{"formula": "W4Ti3", "sg": "R3m", "xc": "HSE", "density of states within about 0.2 eV of the Fermi level [states/eV per atom]": 0.667}
{"formula": "AgAl4", "sg": "P-6m2", "xc": "r²SCAN", "density of states within about 0.2 eV of the Fermi level [states/eV per atom]": 0.363}
{"formula": "orthorhombic LaSrSi2", "sg": "Pmc2_1", "xc": "HSE", "remark": "doubtful: the k-mesh, or the interpolation on it, may be too coarse", "density of states within about 0.2 eV of the Fermi level [states/eV per atom]": 0.672}
{"formula": "rhombohedral Bi2Sc3", "sg": "R-3m", "xc": "DFT-LDA", "density of states within about 0.2 eV of the Fermi level [states/eV per atom]": 1.078}
{"formula": "RhAl3", "sg": "C2/c", "xc": "GGA-PBEsol", "density of states within about 0.2 eV of the Fermi level [states/eV per atom]": 0.380, "shear modulus (Hill average) [GPa]": 43.33, "Young's modulus (Hill average) [GPa]": 116.8, "Poisson's ratio (Hill average)": 0.347, "longitudinal speed of sound in a polycrystal [km/s]": 5.945, "transverse speed of sound in a polycrystal [km/s]": 2.875}
{"formula": "full-Heusler AlFeCo2", "xc": "r²SCAN", "density of states within about 0.2 eV of the Fermi level [states/eV per atom]": 0.283, "mean Fermi velocity [10⁵ m/s]": 5.991, "spin polarisation near the Fermi level [%]": 32.31, "largest spin moment on one atom [μB]": 2.945, "observed": "CoFe0.5Al0.5 (Pm-3m): ordered moment = 2.68 μB (film, 10 nm, for Fe, 300 K, XMCD sum rules)"}
{"formula": "orthorhombic Ir2Mn", "sg": "Cmmm", "case": "+3.6% uniaxial strain along [010], other dimensions held", "xc": "r²SCAN", "density of states within about 0.2 eV of the Fermi level [states/eV per atom]": 0.976, "spin polarisation near the Fermi level [%]": 52.24, "largest spin moment on one atom [μB]": 3.600}
{"formula": "tetragonal Ga2Sr", "sg": "I4_1/amd", "xc": "GGA-PBEsol", "density of states within about 0.2 eV of the Fermi level [states/eV per atom]": 0.606, "Drude plasma energy (mean over directions) [eV]": 4.057, "Drude plasma energy (in the basal plane) [eV]": 4.319, "Drude plasma energy (along c) [eV]": 3.474, "resistivity times mean free path, ρλ (mean over directions) [10⁻¹⁶ Ω m²]": 14.97, "resistivity times mean free path, ρλ (in the basal plane) [10⁻¹⁶ Ω m²]": 12.50}
{"formula": "Ge3Sn3C2", "sg": "R3m", "xc": "r²SCAN", "density of states within about 0.2 eV of the Fermi level [states/eV per atom]": 0.181}
{"formula": "tetragonal Al4Ni5Si", "sg": "P4/mmm", "xc": "optB88-vdW", "density of states within about 0.2 eV of the Fermi level [states/eV per atom]": 0.386}
{"formula": "trigonal Nb2C", "sg": "P-3m1", "case": "-2.4% uniaxial strain along [0001]", "xc": "HSE", "density of states within about 0.2 eV of the Fermi level [states/eV per atom]": 0.249, "mean Fermi velocity [10⁵ m/s]": 4.099, "energy relative to the unstrained cell [meV/atom]": 9.684, "uniaxial stress, positive in tension [GPa]": -10.14}
{"formula": "Nb5Ag", "sg": "Cmmm", "case": "+3% uniaxial strain along [100]", "xc": "WC", "density of states within about 0.2 eV of the Fermi level [states/eV per atom]": 0.963}
{"formula": "Ti2Pt2NiCuAl2", "sg": "P-4m2", "xc": "MS-B86bl", "density of states within about 0.2 eV of the Fermi level [states/eV per atom]": 0.603}
{"formula": "tetragonal Ag2NiSi", "sg": "I4/mmm", "xc": "BLYP", "density of states within about 0.2 eV of the Fermi level [states/eV per atom]": 0.492, "mean Fermi velocity [10⁵ m/s]": 5.958}
{"formula": "tetragonal PdSrP", "sg": "I4_1md", "xc": "HSE12", "density of states within about 0.2 eV of the Fermi level [states/eV per atom]": 0.320}
{"formula": "cubic MgCuAgSc", "sg": "F-43m", "xc": "r²SCAN", "density of states within about 0.2 eV of the Fermi level [states/eV per atom]": 0.612, "mean Fermi velocity [10⁵ m/s]": 5.615}
{"formula": "TiRu2AgAl2", "sg": "Cmmm", "case": "on the lattice of TiRu2RhAl2", "xc": "optB88-vdW", "density of states within about 0.2 eV of the Fermi level [states/eV per atom]": 0.553}
{"formula": "rhombohedral CuNi2PdSc4", "sg": "R-3m", "case": "+0.5% biaxial strain in the (10-10) plane", "xc": "r2SCAN+rVV10", "density of states within about 0.2 eV of the Fermi level [states/eV per atom]": 0.613, "energy relative to the unstrained cell [meV/atom]": 0.506, "mean in-plane stress, positive in tension [GPa]": 0.919}
{"formula": "PdSb2", "sg": "Pnnm", "case": "-2.4% uniaxial strain along [010]", "xc": "SCAN", "density of states within about 0.2 eV of the Fermi level [states/eV per atom]": 0.338, "energy relative to the unstrained cell [meV/atom]": 6.392, "uniaxial stress, positive in tension [GPa]": -3.749}
{"formula": "monoclinic PtPd", "sg": "C2/m", "xc": "MS-PBEl", "density of states within about 0.2 eV of the Fermi level [states/eV per atom]": 1.815, "mean Fermi velocity [10⁵ m/s]": 3.042}
{"formula": "trigonal SnNi2MnSc2", "sg": "P-3m1", "xc": "DFT-LDA", "density of states within about 0.2 eV of the Fermi level [states/eV per atom]": 1.135, "spin polarisation near the Fermi level [%]": -50.56, "largest spin moment on one atom [μB]": 3.066}
{"formula": "tetragonal Al5Ni4Ru", "sg": "P4/mmm", "xc": "optB88-vdW", "density of states within about 0.2 eV of the Fermi level [states/eV per atom]": 0.448}
{"formula": "trigonal Al3Au2", "sg": "P-3m1", "xc": "WC", "density of states within about 0.2 eV of the Fermi level [states/eV per atom]": 0.283}
{"formula": "TiIr7", "sg": "Fm-3m", "case": "+1% biaxial strain in the (001) plane", "xc": "r2SCAN+SOC", "density of states within about 0.2 eV of the Fermi level [states/eV per atom]": 0.636, "energy relative to the unstrained cell [meV/atom]": 5.334, "mean in-plane stress, positive in tension [GPa]": 5.899}
{"formula": "tetragonal Ga2In2Ba", "sg": "I4/mmm", "xc": "PBEsol+SOC", "density of states within about 0.2 eV of the Fermi level [states/eV per atom]": 0.259}
{"formula": "orthorhombic CoMo2B2", "sg": "Immm", "case": "+1% biaxial strain in the (001) plane", "xc": "BEEF-vdW", "density of states within about 0.2 eV of the Fermi level [states/eV per atom]": 0.561, "energy relative to the unstrained cell [meV/atom]": 3.740, "mean in-plane stress, positive in tension [GPa]": 5.889}
{"formula": "rhombohedral Ga2Se2Te", "sg": "R-3m", "case": "+0.5% biaxial strain in the (0001) plane", "xc": "r2SCAN+rVV10", "density of states within about 0.2 eV of the Fermi level [states/eV per atom]": 0.261, "energy relative to the unstrained cell [meV/atom]": 0.557, "mean in-plane stress, positive in tension [GPa]": 0.712}
{"formula": "trigonal Ti3C2", "sg": "P-3m1", "xc": "r2SCAN+SOC", "density of states within about 0.2 eV of the Fermi level [states/eV per atom]": 0.647}
{"formula": "CuIn4", "sg": "Pm-3m", "xc": "HSE", "remark": "doubtful", "density of states within about 0.2 eV of the Fermi level [states/eV per atom]": 0.353}
{"formula": "trigonal WZnF6", "sg": "P312", "xc": "GGA-PBEsol", "remark": "doubtful: a missing or small moment may come from starting with too little spin, or none", "density of states within about 0.2 eV of the Fermi level [states/eV per atom]": 1.672}
{"formula": "NbNiSi", "sg": "I4/mmm", "case": "on the lattice of ZrNiSi", "xc": "GGA-PBEsol", "density of states within about 0.2 eV of the Fermi level [states/eV per atom]": 0.762, "Drude plasma energy (mean over directions) [eV]": 3.209, "Drude plasma energy (in the basal plane) [eV]": 2.893, "Drude plasma energy (along c) [eV]": 3.762, "resistivity times mean free path, ρλ (mean over directions) [10⁻¹⁶ Ω m²]": 14.11, "resistivity times mean free path, ρλ (in the basal plane) [10⁻¹⁶ Ω m²]": 17.18}
{"formula": "rhombohedral NiCu3", "sg": "R-3m", "xc": "TM", "density of states within about 0.2 eV of the Fermi level [states/eV per atom]": 0.509, "mean Fermi velocity [10⁵ m/s]": 5.488}